First-principles data

Co₅Nb (space group Cmmm, No. 65), (100) surface, 3.6 Å slab; HSE06; mean density of states in a window of roughly ±0.2 eV centred on E_F 0.326 states/eV per atom; spin polarisation in the vicinity of the Fermi level 0.99 %; highest spin moment of any atom 2.058 μ_B
MoTaN (space group P4/nmm, No. 129), Cd_Mo, 1/8 substitution; PBEsol; mean density of states in a window of roughly ±0.4 eV centred on E_F 0.368 states/eV per atom
AlPd₂Zr₂Sb (space group I4̄2d, No. 122), (110) surface, 11.0 Å slab; WC (remark: doubtful: it includes the strain energy of another functional's geometry); surface energy σ 1.90 J/m^2
InRu₃Sc₄ (space group P4/mmm, No. 123), Mg_Sc, 1/16 substitution; PBEsol; energy of substitution 1.12 eV
BiInRbCsI₆ (space group R3, No. 146); mTASK; hole conductivity effective mass (directional harmonic mean) 0.109 m_0
WPt3 (space group Pmmn), (001) surface, 9.7 Å film; HSE06 (remark: doubtful: it includes the strain energy of another functional's geometry); surface energy σ 2.06 J/m^2
Th2Fe17H3 (space group R-3m), Hf substituting for Th, 1 in 4; r²SCAN (remark: doubtful: it includes the strain energy of another functional's geometry); energy of substitution 1.70 eV
Co₃Rh₃WTi (space group P4̄m2, No. 115), Rh_Ti (q = 0), supercell of 32 atoms; PBEsol; mean density of states in a window of roughly ±0.4 eV centred on E_F 1.037 states/eV per atom
MnLaSiN (space group P4/nmm, No. 129), V_Si (q = 0), supercell of 32 atoms; PBEsol+DMFT; maximum dynamically screened moment of a d shell in the paramagnetic state 3.010 μ_B; largest unscreened (instantaneous) d-shell local moment 3.270 μ_B
AgAuBaGe₂ (space group I4̄m2, No. 119), Auᵢ (q = 0), supercell of 25 atoms; r²SCAN; mean density of states in a window of roughly ±0.4 eV centred on E_F 0.340 states/eV per atom
YB (space group R3̄m, No. 166), Ga_B, 1/14 substitution; SCAN+rVV10; mean density of states in a window of roughly ±0.4 eV centred on E_F 0.695 states/eV per atom
In₂AgNaTe₄ (space group I4̄2m, No. 121), Ge_In, 1/8 substitution; r²SCAN+SOC (remark: doubtful: it includes the strain energy of another functional's geometry); energy of substitution 1.58 eV
Al₁₆Ir₇Ti₆ (space group Fm3̄m, No. 225); mBEEF (remark: doubtful: it includes the strain energy of another functional's geometry); heat of formation -0.86 eV atom⁻¹
orthorhombic lanthanum scandium oxide; PBEsol; lattice constant a 5.773 Å; length of lattice vector b 8.047 Å; length of lattice vector c 5.642 Å; mass density 5.875 g/cm^3; average nearest-neighbor distance ⟨d_NN⟩ 2.147 Å; average distance from Sc to its 6 nearest neighbors 2.099 Å; vs expt.: a = 5.791, b = 8.095, c = 5.68 Å (diffraction, on the paper's own axes), density 5.786 g/cm³ (perovskite, from unit-cell volume)
TaNb3W3Mo (space group R3m), Hf substituting for Ta, 1 in 4; r²SCAN; energy of substitution 0.57 eV
Cu₃AgPd₂ (space group P4/mmm, No. 123), (101) surface, 5.7 Å slab; HSE06; calculated band gap E_g 0.00 eV
Y₃Ge₂Si₂ (space group C2/m, No. 12), (001) surface, 13.4 Å slab; r²SCAN+SOC (remark: doubtful: it includes the strain energy of another functional's geometry); surface energy σ 1.01 J/m^2
SnWS₃Se (space group Imm2, No. 44), (110) surface, 10.2 Å slab; r²SCAN+SOC; surface energy σ 0.26 J/m^2
AgPtSc (space group P4/nmm, No. 129), (001) surface, 8.7 Å slab; rev-vdW-DF2 (remark: doubtful: it includes the strain energy of another functional's geometry); surface energy σ 1.64 J/m^2
CaPb (space group P4/mmm), (110) surface, 5.0 Å film; SOGGA (remark: doubtful: it includes the strain energy of another functional's geometry); surface energy σ 0.57 J/m^2
Al₃In₅As₈ (space group Cm, No. 8); r²SCAN; lattice constant a 27.53 Å; length of lattice vector b 4.199 Å; length of lattice vector c 7.282 Å
SnGe₃Si (space group Cm, No. 8), Ge_Si (q = 0) (site 2 of 2), 30-site supercell, all Δμ = 0 relative to the elemental phases; HSE06 (remark: doubtful: it includes the strain energy of another functional's geometry); E_f -0.12 eV
orthorhombic barium silicide; HSE06; lattice constant a 9.026 Å; length of lattice vector b 6.724 Å; length of lattice vector c 11.54 Å; vs expt.: a = 8.92, b = 6.75, c = 11.57 Å (diffraction, on the paper's own axes)
Hf3TaPt4Si4 (space group Pm); r²SCAN; V/N 15.7 Å^3/atom
TiHf2NbO8 (space group Cmmm); r²SCAN; heat of formation -3.38 eV atom⁻¹
Zn₂CdS₂Se (space group R3m, No. 160), (112̄0) surface, 9.8 Å slab; r²SCAN+D4; ionization potential (IP) 5.97 eV
TaZrHfS₆ (space group P312, No. 149), Taᵢ (q = 0), supercell of 27 atoms; HSE03; mean density of states in a window of roughly ±0.4 eV centred on E_F 0.282 states/eV per atom
Co₇Ge₄ (space group P6̄m2, No. 187), Cu_Co (site 1 of 4), 1/21 substitution; PBEsol; lattice constant a 3.923 Å; length of lattice vector c 9.759 Å; ⟨d_NN⟩ (dopant site, 11-fold coordination) 2.495 Å; atomic volume change ΔΩ/Ω_0 0.306 %
Ca2RuNiGe2 (space group P-4m2), neutral Ge-on-Ru antisite, 24-atom cell, from the pure elements; LDA (remark: doubtful: it includes the strain energy of another functional's geometry); E_f 0.26 eV
AuNi₂Hf₂ (space group P4/mbm, No. 127); PBEsol; heat of formation -0.62 eV atom⁻¹
Ga₄Rh₅Ti (space group P4/mmm, No. 123), (110) surface, 6.2 Å slab; r²SCAN; mean density of states in a window of roughly ±0.2 eV centred on E_F 0.576 states/eV per atom
Sc4Cu3Ag3 (space group Amm2); AM05; mean density of states in a window of roughly ±0.4 eV centred on E_F 0.702 states/eV per atom